- Sr2MnO4 in P21/c: r2SCAN+U shear modulus 31.9 GPa, E-modulus 84.7 GPa, Poisson ratio 0.33, crystallographic density D_x 4.71 g/cc, bulk modulus under hydrostatic loading 79.0 GPa, universal anisotropy index A^U 1.1 [experimental value: Sr2MnO4 (layered perovskite, I4/mmm): bulk modulus 129 GPa (quoted from earlier high-pressure experiment)]
- MnPt4Al3 in No. 166: r2SCAN meta-GGA shear modulus 40.6 GPa, E-modulus 113 GPa, Poisson ratio 0.40, crystallographic density D_x 13 g/cc, bulk modulus under hydrostatic loading 180 GPa, universal anisotropy index A^U 4.9